{"formula": "trigonal Hg2MoP2S2", "sg": "#156", "xc": "HSE06", "calculated least direct gap [eV]": 0.32}
{"formula": "orthorhombic MoBa2O5", "sg": "#62", "xc": "r2SCAN", "calculated least direct gap [eV]": 2.56}
{"formula": "monoclinic perovskite MnBiO3", "sg": "#15", "experimental value": "band gap 0.9 eV (monoclinic distorted perovskite, powder, soft X-ray emission and absorption)", "xc": "r2SCAN+U", "calculated least direct gap [eV]": 0.36}
{"formula": "double perovskite MgLaNaTeO6", "xc": "HSE06", "calculated least direct gap [eV]": 4.74}
{"formula": "orthorhombic CdSeO3", "sg": "#62", "xc": "r2SCAN", "calculated least direct gap [eV]": 3.94}
{"formula": "BaPb2F6", "sg": "P3", "xc": "HSE06", "calculated least direct gap [eV]": 5.49}
{"formula": "cubic LiNaTe", "sg": "#216", "xc": "HSE06", "calculated least direct gap [eV]": 3.35}
{"formula": "rhombohedral BSe", "sg": "#166", "xc": "HSE06", "calculated least direct gap [eV]": 3.94}
{"formula": "beta-MnSe", "experimental value": "MnSe (F-43m): band gap 3.4 eV (film)", "xc": "PBE", "calculated least direct gap [eV]": 1.43}
{"formula": "hexagonal CrBaKF6", "sg": "#186", "xc": "r2SCAN+U", "calculated least direct gap [eV]": 4.31}
{"formula": "monoclinic ordered Rb0.5K0.5NbO3", "sg": "#6", "xc": "r2SCANh", "calculated least direct gap [eV]": 3.76, "density [g/cm³]": 5.10, "energy above competing phases [meV/atom]": 19}
{"formula": "orthorhombic ordered Sr0.5Ca0.5HfO3", "sg": "#26", "xc": "HSE06", "calculated least direct gap [eV]": 6.01}